Crystal  Symmetry  Theory  Vibrationally corrected r²SCAN volume at 300 K [Å³/atom]  experiment
GaCr₂C  P6₃/mmc  r2SCAN, at 300 K with vibrations  12.01  -
Co₄Hf₃Si₄  Immm  r2SCAN, at 300 K with vibrations  13.84  -
Ti₃MgN₄  Pm3̄m  r2SCAN, at 300 K with vibrations  9.60  -
TiSc₄S₈  R3̄m  r2SCAN, at 300 K with vibrations  20.94  -
Ni₂LaP₂  P4/nmm  r2SCAN, at 300 K with vibrations  15.65  Ni2LaP2 (I4/mmm): volume = 15.47 Å³/atom (diffraction)
L12 Pd₃La  -  r2SCAN, at 300 K with vibrations  18.80  volume = 18.89 Å³/atom (diffraction)
HfTe₄  P4/mcc  r2SCAN, at 300 K with vibrations  32.71  -
NaTa3O8  P21/c  r2SCAN, at 300 K with vibrations  12.21  NaTa3O8 (Ibam): volume = 11.05 Å³/atom (diffraction)
ScYO₃  Pnma  r2SCAN, at 300 K with vibrations  12.38  -
TiO₂-II  Pbcn  r2SCAN, at 300 K with vibrations  10.32  TiO2 (P42/mnm): volume = 10.38 Å³/atom (diffraction)
CaSi2O5  P-1  r2SCAN, at 300 K with vibrations  10.45  CaSi2O5 (C2/c): volume = 10.00 Å³/atom (diffraction)
CaFe2O4-type La₂BaO₄  -  r2SCAN, at 300 K with vibrations  18.17  -
RhGe  Pnma  r2SCAN, at 300 K with vibrations  15.28  volume = 15.01 Å³/atom (diffraction)
Cu₁₃Pd₃  Amm2  r2SCAN, at 300 K with vibrations  12.34  -
Ba2CdTe3  Pnma  r2SCAN+rVV10, at 300 K with vibrations  37.95  volume = 37.20 Å³/atom (293 K, diffraction)
rock-salt HfN  Fm-3m  r2SCAN, at 300 K with vibrations  11.69  volume = 11.53 Å³/atom (diffraction)